C₃Sr₂ (space group Pnnm)
functional: r²SCAN
calculated smallest direct gap: 1.903 eV

H₂IRb (space group Pmmn)
functional: DSH
calculated smallest direct gap: 7.348 eV

La₂O₆ScY (space group P6̄m2), -2% uniaxial strain along [0001]
functional: r²SCAN
calculated smallest direct gap: 2.105 eV

B₂BaNa₂O₆Sr (space group Cm)
functional: HSE
calculated smallest direct gap: 5.415 eV

Mo₂SSe₃ (space group Pmm2)
functional: HSE06+D3(BJ)
calculated smallest direct gap: 1.361 eV

B₂F₂O₃Sr (space group P31m)
functional: SCAN+rVV10
calculated smallest direct gap: 8.371 eV

cesium hexafluorotantalate (space group R3̄m)
functional: DD-r2SCANH
calculated smallest direct gap: 12.46 eV
median photon energy of the optical transitions: 19.08 eV

Al₂O₇Ti₂ (space group C2/m)
functional: r2SCAN50
calculated smallest direct gap: 8.393 eV

O₆Si₂Zr (space group C222), at 5 GPa
functional: r2SCAN0
calculated smallest direct gap: 8.022 eV

AlO₂Tl (space group Ima2), on the lattice of TlGaO2
functional: r2SCANh
calculated smallest direct gap: 3.894 eV

Br₂HfI₂ (space group Cmmm)
functional: HSEsol
calculated smallest direct gap: 1.901 eV

N (space group C2/m), at 2 GPa
functional: DD-RSH-CAM
calculated smallest direct gap: 14.34 eV
measured: N2 (Pa-3): optical gap = 8.5 eV (film, 6 K, VUV absorption)

C3H12InN (space group R3m), at 3 GPa
functional: GW (G0W0 from PBEsol)
calculated smallest direct gap: 7.399 eV

C₂N₄O₄S₃ (space group C2/c), at 1.5 GPa
functional: HSE06+D3(BJ)
calculated smallest direct gap: 2.650 eV
hole conductivity effective mass (directional harmonic mean): 2.202 m₀

S₄Se₂Sn₂Ti (space group P3m1)
functional: rev-vdW-DF2
calculated smallest direct gap: 0.201 eV

Ag₅As₂CuS₈ (space group C2)
functional: r²SCAN
calculated smallest direct gap: 0.633 eV

CsIF (space group I4/mmm)
functional: WC
calculated smallest direct gap: 1.775 eV

Ba₂S₆SeSn (space group Pmn2₁)
functional: HSE
calculated smallest direct gap: 1.587 eV

Zr2Sn2S5Se3 (space group P3m1)
functional: HSE06+D3
calculated smallest direct gap: 2.055 eV

cubic Cl₆Cs₂CuSb
functional: HSE
calculated smallest direct gap: 2.883 eV

SiSn (space group I-4)
functional: evGW@r2SCAN
calculated smallest direct gap: 1.546 eV

Br₂Cl₂Ge (space group C2/c), at 4.5 GPa
functional: DD-RSH-CAM
calculated smallest direct gap: 5.750 eV

o-hafnium oxide (space group Pca2₁), +3.38% shear strain between [010] and [001]
functional: AK13
calculated smallest direct gap: 5.329 eV
measured: unstrained HfO2 (phase not stated): smallest direct gap = 5.9 eV

Rb2TeBr2Cl2I2 (space group C2/m), -1.5% uniaxial strain along [010]
functional: GW (G0W0 from PBEsol)
calculated smallest direct gap: 3.628 eV